{"compound": "HfWSbP", "space_group": "Imm2", "method": "DFT (r2SCAN)", "remark": "doubtful", "density of states within about 0.2 eV of the Fermi level [states/eV per atom]": 0.145}
{"compound": "C", "system": "nanosheet, +4.8% in-plane uniaxial strain perpendicular to the shortest lattice vector", "method": "LCBOP (force field)", "remark": "without LO-TO splitting", "highest zone-center phonon [cm-1]": 1510}
{"compound": "CsGeBrI2", "space_group": "P4/mmm", "method": "rev-vdW-DF2", "volume [Å³/atom]": 40.3}
{"compound": "RuBiFe2O6", "space_group": "R3", "method": "PET-OMat-S (machine-learned potential)", "volume [Å³/atom]": 12.0}
{"compound": "Fe2SbPSe6", "system": "nanosheet, ε_biax = +3% in plane", "method": "revPBE", "density of states within about 0.2 eV of the Fermi level [states/eV per atom]": 0.731, "spin polarisation near the Fermi level [%]": -82.27, "largest spin moment on one atom [μB]": 0.850}
{"compound": "Ta3Mo3N4", "space_group": "P4mm", "method": "revPBE", "density of states within about 0.2 eV of the Fermi level [states/eV per atom]": 0.307}
{"compound": "HgZnS2", "space_group": "P3m1", "system": "-2.4% biaxial strain in the (0001) plane", "method": "DFT (PBEsol)", "strain normal to the (0001) plane [%]": 1.815}
{"compound": "Ga2SeTe2", "system": "sheet", "method": "RPBE", "density of states within about 0.2 eV of the Fermi level [states/eV per atom]": 0.400}
{"compound": "LiSbZr2O6", "space_group": "P4/mmm", "method": "DFT (PBE)", "formation energy [eV/atom]": -2.32}
{"compound": "rock-salt LaSb", "observed": "volume = 33.93 Å³/atom (diffraction)", "method": "MACE-MPA-0 (machine-learned potential)", "volume [Å³/atom]": 35.3}
{"compound": "BaTeSe", "space_group": "Fmmm", "system": "-1% (010) biaxial strain", "method": "DFT (PBEsol)", "volume [Å³/atom]": 33.6}
{"compound": "NaFeSe2", "space_group": "C222_1", "method": "DFT (PBEsol)", "largest spin moment on one atom [μB]": 2.928}
{"compound": "Zn5S4Te", "space_group": "I-4m2", "method": "DFT (PBEsol)", "lattice constant a [Å]": 3.904, "lattice constant c [Å]": 27.31, "density [g/cm³]": 4.650, "mean distance to the nearest neighbour [Å]": 2.362, "shortest distance from Te to its first shell of neighbours [Å]": 2.565, "longest distance from Te to its first shell of neighbours [Å]": 2.565}
{"compound": "ZrTaNbN3", "space_group": "C2/c", "system": "+0.5% [001] uniaxial strain", "method": "DFT (LDA)", "density of states within about 0.4 eV of the Fermi level [states/eV per atom]": 0.334, "energy relative to the unstrained cell [meV/atom]": 0.326, "uniaxial stress, positive in tension [GPa]": 1.743}
{"compound": "GaAl2B3N6", "space_group": "P3m1", "method": "SevenNet-l3i5 (machine-learned potential)", "remark": "without LO-TO splitting", "highest zone-center phonon [cm-1]": 1127}
{"compound": "MgZn5O6", "space_group": "P3m1", "system": "+1% (0001) biaxial strain", "method": "DFT (PBEsol)", "remark": "doubtful: the differences between the cells may be largely numerical noise or rounding", "hole mass (harmonic mean over directions) [m_e]": 0.567}
{"compound": "Hf2SnSiO8", "space_group": "I-4m2", "system": "-1% biaxial strain in the (100) plane", "method": "DFT (PBE)", "electron effective mass [m_e]": 0.56}
{"compound": "MgCdS2", "space_group": "R-3m", "system": "at a pressure of 12 GPa", "method": "HSE06@PBE", "calculated band gap [eV]": 2.52}
{"compound": "Mn2Os2O9", "space_group": "Fdd2", "method": "PBE+U", "lattice constant a [Å]": 6.982, "lattice constant b [Å]": 28.65, "lattice constant c [Å]": 6.793}
{"compound": "cubic TiS2", "space_group": "Fd-3m", "method": "SevenNet-0 (machine-learned potential)", "remark": "without LO-TO splitting", "highest zone-center phonon [cm-1]": 345}
{"compound": "PbBiFeTiO6", "space_group": "Imm2", "system": "-1.5% biaxial strain in the (100) plane, other dimensions held", "method": "DFT (PBEsol)", "electron effective mass [m_e]": 1.41}
{"compound": "CoNi2Al3", "space_group": "P4/mmm", "method": "DFT (PBEsol)", "volume [Å³/atom]": 11.6}
{"compound": "Nb8C3N5", "space_group": "Amm2", "method": "DFT (PBEsol)", "longest distance from Nb to its first shell of neighbours [Å]": 2.256}
{"compound": "In2BP2As", "space_group": "P3m1", "method": "MACE-MPA-0 (machine-learned potential)", "volume [Å³/atom]": 22.5}
{"compound": "Li3As", "space_group": "P6_3/mmc", "method": "DFT (PBEsol)", "bulk modulus [GPa]": 37}
{"compound": "Na2CoRuO4", "space_group": "C2/m", "system": "+0.8% (100) biaxial strain", "method": "PET-OMat-S (machine-learned potential)", "volume [Å³/atom]": 11.2}
{"compound": "tetragonal perovskite KNbO3", "system": "+2.4% [100] uniaxial strain", "method": "r²SCAN+D3(BJ)", "energy relative to the unstrained cell [meV/atom]": 7.620, "uniaxial stress, positive in tension [GPa]": 7.844}
{"compound": "Sr2FeB2O6", "space_group": "P2_1/c", "method": "PBE+U", "formation energy [eV/atom]": -2.89}
{"compound": "W2S3Se", "system": "nanosheet", "method": "DFT (PBE)", "lattice constant a [Å]": 3.220, "lattice constant b [Å]": 5.571, "mean distance to the nearest neighbour [Å]": 2.438, "height between the outermost atoms [Å]": 3.303, "shortest distance from S to its first shell of neighbours [Å]": 2.412, "longest distance from S to its first shell of neighbours [Å]": 2.427}
{"compound": "AlTaO4", "space_group": "Cmmm", "method": "hybrid DFT (HSE06)", "calculated band gap [eV]": 3.40}
{"compound": "W2CoPt", "space_group": "Pmm2", "method": "WC", "density of states within about 0.2 eV of the Fermi level [states/eV per atom]": 0.587, "mean Fermi velocity [10⁵ m/s]": 4.446}
{"compound": "InGa2PSb2", "space_group": "I-4m2", "method": "DFT (PBEsol)", "formation energy [eV/atom]": -0.10}